We ran PET-OMat-S (machine-learned potential) on AuCuNiSn [F-43m] and found that its volume is 15.8 Å³/atom.
We ran SevenNet-l3i5 (machine-learned potential) on Nb<sub>2</sub>Zr<sub>4</sub>CN<sub>5</sub> [#6] (-1% biaxial strain in the (100) plane) and found that its volume is 11.9 Å³/atom.
We ran PET-OMat-S (machine-learned potential) on FeMnBa<sub>2</sub>O<sub>6</sub> [#123] and found that its volume is 13.0 Å³/atom.
When TiHfSr<sub>2</sub>O<sub>6</sub> [#87] (+3% biaxial strain in the (001) plane) is calculated with MACE-MPA-0 (machine-learned potential), the volume is 13.6 Å³/atom.
We ran MACE-MPA-0 (machine-learned potential) on BiCdO<sub>2</sub>Cl [#63] and found that its volume is 19.2 Å³/atom. Measurements on BiCdO2Cl (P21/m) find a volume of 18.65 Å³/atom (293 K, diffraction).
When BaSrTi2O6 [I4mm] (+2% biaxial strain in the (100) plane) is calculated with PBEsol, the volume is 12.7 Å³/atom.
We ran PBEsol on sapphire (Al<sub>2</sub>O<sub>3</sub>) (at 7.5 GPa) and found that its volume is 8.3 Å³/atom. Experiment gives Al2O3 (R-3c) at ambient pressure a volume of 8.50 Å³/atom (diffraction).
When GeC [#187] is calculated with LDA, the volume is 14.9 Å³/atom.
When MoSnSSe<sub>3</sub> [#156] is calculated with PBE+D3(BJ), the volume is 21.5 Å³/atom.
We ran MACE-MPA-0 (machine-learned potential) on Zn<sub>3</sub>MgO<sub>4</sub> [#156] and found that its volume is 12.3 Å³/atom.
We ran PET-MAD-S 1.6+D3(BJ) (machine-learned potential) on Ta<sub>2</sub>O<sub>5</sub> [#65] (+1.6% uniaxial strain along [100]) and found that its volume is 13.8 Å³/atom. In experiments on unstrained Ta2O5 (Pmmm), the volume is 12.73 Å³/atom (diffraction).
When InNaCl<sub>4</sub> [#156] is calculated with PBE+D3(BJ), the volume is 24.3 Å³/atom.
When SnPbSeTe [#123] is calculated with PET-MAD-S 1.6 (machine-learned potential), the volume is 31.4 Å³/atom.
When Ta [Im-3m] is calculated with PBEsol, the volume is 17.7 Å³/atom. Measurements on it find a volume of 18.06 Å³/atom (diffraction).
When SnSi<sub>9</sub>C<sub>2</sub> [#8] (-2% uniaxial strain along [010]) is calculated with LDA, the volume is 16.8 Å³/atom.
We ran GFN1-xTB (tight binding) on Sn2GeSi [Pmm2] and found that its volume is 27.6 Å³/atom.
When orthorhombic CaCl2 [Pnnm] is calculated with r²SCAN, the volume is 28.1 Å³/atom. As measured, it has a volume of 28.09 Å³/atom (diffraction).
We ran PET-MAD-S 1.6 (machine-learned potential) on Al<sub>12</sub>CuAgIr<sub>2</sub> [#156] (at 10 GPa) and found that its volume is 14.7 Å³/atom.
We ran BLYP on Zr<sub>2</sub>SbAs<sub>3</sub>S<sub>12</sub> [#6] and found that its volume is 34.4 Å³/atom.
When Ga<sub>5</sub>P<sub>3</sub>As<sub>2</sub> [#160] (-0.75% biaxial strain in the (0001) plane) is calculated with PET-MAD-S 1.6 (machine-learned potential), the volume is 21.0 Å³/atom.
When BiAgS<sub>2</sub> [#166] (started as R-3m) is calculated with PBEsol, the volume is 21.2 Å³/atom. When BiAgS2 (P-3m1) is measured, the volume is 22.79 Å³/atom (diffraction).
We ran r²SCAN on Al<sub>2</sub>In<sub>4</sub>P<sub>5</sub>As [#25] and found that its volume is 24.3 Å³/atom.
We ran TPSS on NbTaS<sub>8</sub> [#89] and found that its volume is 18.9 Å³/atom.
We ran PBEsol on Au<sub>2</sub>Ba<sub>3</sub> [#148] (at 1 GPa) and found that its volume is 34.5 Å³/atom.